DFT results

formula & space group & system & experimental value & method & remark & result \\
\hline
PtMnSb & - & film with its surfaces parallel to the (110) planes, thickness of about 11 Å, with substitution of the outermost Mn by Sc & - & DFT-PBE & - & mean distance to the nearest neighbour 2.662 Å; height between the outermost atoms 9.332 Å; distance from a replaced site to the nearest atom of the rest of the film 2.703 Å \\
Cu$_2$ScN$_2$I & P-6m2, #187 & neutral copper monovacancy (V$_{Cu}$), 24 atoms per supercell & - & LAK & - & density of states within about 0.4 eV of the Fermi level 0.704 states/eV per atom \\
β-Sn3N4 & P63/m & (0001) surface, 5.2 Å film & bulk Sn3N4 (γ, spinel, Fd-3m): band gap = 1.55 eV & HSEsol & - & calculated band gap 0.92 eV \\
NaMo3Se3 & P63/m & (0001) surface, 9.0 Å film & - & DFT-PBE & - & mean distance to the nearest neighbour 2.655 Å; distance between the film's outermost nuclei 6.954 Å; shortest distance between two atoms 2.521 Å \\
Mn$_2$SrP$_2$ & P-3m1, #164 & neutral manganese monovacancy (V$_{Mn}$), 30 atoms per supercell & - & DFT-PBEsol & - & density of states within about 0.4 eV of the Fermi level 0.738 states/eV per atom; spin polarisation near the Fermi level -1.85 %; net spin moment of the cell 19.88 μB; largest spin moment on one atom 2.069 μB \\
tetragonal ZnNi(110) & - & 5.7 Å thick layer & - & DFT (LDA) & - & density of states within about 0.2 eV of the Fermi level 0.422 states/eV per atom \\
Ga$_4$Se$_3$S & P3m1, #156 & zinc-for-gallium substitution (Zn$_{Ga}$) (site 3 of 4), 1 of 16 replaced & - & PBE+D3(BJ) & doubtful: the moment doesn't fit the electron count, so bands are partly filled on this k-mesh & net spin moment of the cell 0.555 μB; largest spin moment on one atom 0.024 μB \\
alpha-cristobalite silica(100) & - & 7.5 Å thick layer & bulk SiO2 (P42/mnm): optical gap = 8.75 eV (single crystal, 290 K, optical absorption threshold) & DFT-PBEsol & - & calculated smallest direct gap 5.651 eV \\
rock-salt TaC & Fm-3m & (001) surface, 4.4 Å film & - & DFT-PBEsol & - & mean distance to the nearest neighbour 2.145 Å; distance between the film's outermost nuclei 2.275 Å; shortest distance between two atoms 2.145 Å \\
Sr4Hf3ZrO12 & P4/m & - & - & DFT-PBEsol & doubtful & hole mass (harmonic mean over directions) 2.574 m_e \\
rock-salt ScN & Fm-3m & (001) surface, 6.7 Å film & - & DFT-PBEsol & - & surface energy 1.36 J/m2 \\
η-AuSn4 & Ccce & (001) surface, 6.6 Å film & - & MACE-MPA-0 (machine-learned potential) & - & surface energy 0.37 J/m2 \\